Computed values

Formula  Space group  System  Theory  Remark  Result  observed
InGa4As2P3  R3m  -  MACE-MPA-0 (machine-learned potential)  -  elastic stiffness constant C44 32.67 GPa; Poisson's ratio ν_H in the Hill approximation 0.278; Vickers hardness (empirical model) 5.528 GPa; speed of sound (longitudinal, polycrystalline) 5.106 km s⁻¹; v_t (polycrystal) 2.831 km s⁻¹; elastic Debye temperature θ_D 329.5 K  -
RbMgSbBr6  P312  -  r2SCAN  doubtful: two programs disagree under PBEsol  electron effective mass m* 1.13 m0  -
Pb2CdS3  Immm  -  HSE06  doubtful: it includes the strain energy of another functional's geometry  heat of formation -0.58 eV atom⁻¹  -
RbH  P63/mmc  on the lattice of CsH  MN15-L  -  theoretical min. direct gap 2.279 eV  unstrained RbH (Fm-3m): optical gap 4.91 eV (at an unstated temperature, by optical transmission)
BaMg2S3  P-3m1  -  HLE17  -  theoretical bandgap energy 2.59 eV  -
InGaAlAs3  Pmm2  -  PET-OMat-S (machine-learned potential)  -  incompressibility 58 GPa  -
titanium orthosilicate (TiSiO4)  Cmmm  -  N12  -  softest optical mode frequency at q = 0 (negative if unstable) 51.58 cm⁻¹  -
spinel cadmium indate  -  -  PBEsol  -  maximum phonon frequency at Γ (simulation cell) 581.2 cm⁻¹  -
RhAl3  Pm-3n  -  SevenNet-0 (machine-learned potential)  -  heat of formation -0.57 eV atom⁻¹  -
ScCuAg2  P4mm  -  PBEsol  -  elastic stiffness constant C13 95.83 GPa; elastic stiffness constant C33 138.4 GPa; elastic stiffness constant C44 56.21 GPa; isotropically averaged Drude plasma energy 5.056 eV; in-plane Drude plasma frequency 4.666 eV; ħω_p,c 5.759 eV  -
Ge2SSe2Te  P3m1  -  optB86b-vdW  -  heat of formation -0.12 eV atom⁻¹  -
diniobium nitride (Nb2N)  Pnnm  -  OFR2  doubtful: it includes the strain energy of another functional's geometry  heat of formation -1.07 eV atom⁻¹  Nb2N (β, hexagonal, L'3 type, P63/mmc): formation enthalpy -61.1 kcal/mol (298 K)
ordered PbSe0.25Te0.75  P4/mmm  -  SevenNet-0 (machine-learned potential)  without LO-TO splitting  highest phonon wavenumber at q = 0 (without LO–TO splitting) 110 cm⁻¹  -
Ba4CaSe5  R-3m  on the lattice of Ba4CaTe5  HSE06  without LO-TO splitting  highest phonon wavenumber at q = 0 (without LO–TO splitting) 178 cm⁻¹  -
PtTiGa  P6_3/mmc  -  r2SCAN  -  heat of formation -0.52 eV atom⁻¹  -
SrTaO2  C2/m  -  vdW-DF-C09  -  mean atomic volume 13.1 A^3/atom  -
AgCuCdSiS4  I-4  -  Hartree-Fock  doubtful: it relaxed to a cell whose proportions differ from the given one's by over 8%; without LO-TO splitting  highest phonon wavenumber at q = 0 (without LO–TO splitting) 533 cm⁻¹  -
Zr6AgIn  Pm-3  -  HSE12  -  incompressibility 96 GPa  -
MnRuCoAl  F-43m  -  PET-OMat-S (machine-learned potential)  -  heat of formation -0.35 eV atom⁻¹  -
Rb2CsIrCl6  I4/m  -  HSE06  without LO-TO splitting  highest phonon wavenumber at q = 0 (without LO–TO splitting) 330 cm⁻¹  -
CsRbSeF6  P3m1  -  HSE06  without LO-TO splitting  highest phonon wavenumber at q = 0 (without LO–TO splitting) 556 cm⁻¹  -
ScZrTi2P2  I4mm  -  r2SCAN  -  product of resistivity and electron mean free path along the c direction 30.08 10⁻¹⁶ Ω m²  -
BaAg2SiS4  I222  -  PBEsol  -  heat of formation -0.94 eV atom⁻¹  -
CdZn3S3Te  P3m1  -  r2SCAN  -  heat of formation -0.78 eV atom⁻¹  -